First-principles data

Task: estimate the GGA-PBEsol result for Al2 F6 Mo1 Na1 [Fm-3m] (with the lattice vectors of NaMoTl<sub>2</sub>F<sub>6</sub>).
Answer: net spin moment 0.30 μB per atom

Q: What does r²SCAN give for Ni5 Pd1 [Cmmm]?
A: The net spin moment is 0.69 μB per atom.

Q: What does r2SCAN+D3(BJ) give for Al1 As4 Ga1 In1 V1 [Pm] (uniaxial [100] strain of +0.8%)?
A: The net spin moment is 0.25 μB per atom.

Task: estimate the MGGAC result for Ce1 H1 Te1 [P6<sub>3</sub>/mmc].
Answer: net spin moment 0.33 μB per atom

In the lab, unstrained MnFe2Si (L21, Fm-3m) shows a saturation moment per atom of 0.44 μB (spontaneous magnetisation at 4.2 or 5 K).
Q: What does PBEsol+SOC give for Heusler MnFe<sub>2</sub>Si (+1.6% (110) biaxial strain, out-of-plane dimension fixed)?
A: The net spin moment is 0.75 μB per atom.

Task: estimate the MS-B86bl result for Ni1 V1 [Pm-3m].
Answer: net spin moment 1.17 μB per atom

Q: What does optB88-vdW give for Mo1 Te4 V1 [P-6m2] (uniaxial [1-100] strain of -1.5%)?
A: The net spin moment is 0.16 μB per atom.

Q: What does HSE12 give for L10 CrPt?
A: The net spin moment is 0.00 μB per atom.

Task: estimate the GGA-PBEsol result for Ni1 Pd2 Zn1 [Fm-3m] (with the lattice vectors of NiAu<sub>2</sub>Zn).
Answer: net spin moment 0.15 μB per atom

Q: What does GGA-PBEsol give for F6 Fe1 Ta1 [Fm-3m] (uniaxial [001] strain of +1%)?
A: The net spin moment is 0.38 μB per atom.

Task: estimate the AM05+SOC result for TiCrNiAl [F-43m] (+1.2% uniaxial strain along [001]).
Answer: net spin moment 0.42 μB per atom

Measurements on BiFeO3 (perovskite) find a saturation moment per atom of 0.01 μB (in a saturating field, 5 K, weak ferromagnetism of canted antiferromagnet, epitaxial film, SQUID magnetometry).
Task: estimate the r2SCAN+rVV10 result for alpha-bismuth iron oxide ((10-10)-plane biaxial strain: +1%).
Answer: net spin moment 0.00 μB per atom

Task: estimate the r2SCAN+rVV10 result for Cl6 K1 Mn1 Sc1 [P312].
Answer: net spin moment 0.56 μB per atom

Q: What does OFR2 give for W2Co3Al [Cmmm] (on the lattice of Ti2Co3Al)?
A: The net spin moment is 0.86 μB per atom.

Task: estimate the GGA-PBEsol result for NbReSSe3 [P3m1].
Answer: net spin moment 0.03 μB per atom

Q: What does GGA-PBEsol give for Ni2 Si2 V1 [I4/mmm] (with the lattice vectors of TaNi<sub>2</sub>Si<sub>2</sub>)?
A: The net spin moment is 0.17 μB per atom.

Q: What does r²SCAN give for Pt2CoIn [P4/mmm]?
A: The net spin moment is 0.55 μB per atom.

Q: What does GGA-PBEsol give for VCo [Cmmm]?
A: The net spin moment is 0.13 μB per atom.

In the lab, NiFe (alloy, Fm-3m) shows a saturation moment per atom of 1.64 μB (magnetic induction).
Task: estimate the LDA+SOC result for L10 NiFe [P4/mmm].
Answer: net spin moment 1.58 μB per atom

Task: estimate the r²SCAN result for Hf5 Pd4 V1 [Cmmm].
Answer: net spin moment 0.09 μB per atom

Q: What does r²SCAN give for Ag3 Al4 Co1 [P4/mmm]?
A: The net spin moment is 0.11 μB per atom.

Q: What does PBEsol+SOC give for F6 Ir1 Na1 [R-3]?
A: The net spin moment is 0.15 μB per atom.

As measured, Ni0.75Pd0.25 (alloy, Fm-3m) has a saturation moment per atom of 0.59 μB.
Task: estimate the GGA-PBEsol result for L12 Ni3Pd [Pm-3m].
Answer: net spin moment 0.60 μB per atom

Task: estimate the GGA-PBEsol result for Cs2PuCl6 [P-3m1].
Answer: net spin moment 0.44 μB per atom

Task: estimate the r2SCAN+rVV10 result for Y2MnRe3Al4C2 [Fmmm].
Answer: net spin moment 0.12 μB per atom

Task: estimate the HISS result for Cr1 Hf2 N3 [Immm].
Answer: net spin moment 0.58 μB per atom

Q: What does GGA-PBEsol give for Mn2Fe3 [C2/m]?
A: The net spin moment is 1.52 μB per atom.

Task: estimate the vdW-DF result for Fe1 Nb2 O9 Pb3 [P-3m1].
Answer: net spin moment 0.27 μB per atom

Q: What does PBEsol+SOC give for InFeB2O6 [R-3] (remark: not the ground state)?
A: The net spin moment is 0.50 μB per atom.

Task: estimate the rVV10 result for S3 Se3 V1 Zr2 [P3m1].
Answer: net spin moment 0.12 μB per atom

Q: What does r²SCAN give for O7 Sc2 V2 [C2/m]?
A: The net spin moment is 0.18 μB per atom.

Q: What does r2SCAN+rVV10 give for Ga1 Ni6 Si1 [P4/mmm]?
A: The net spin moment is 0.16 μB per atom.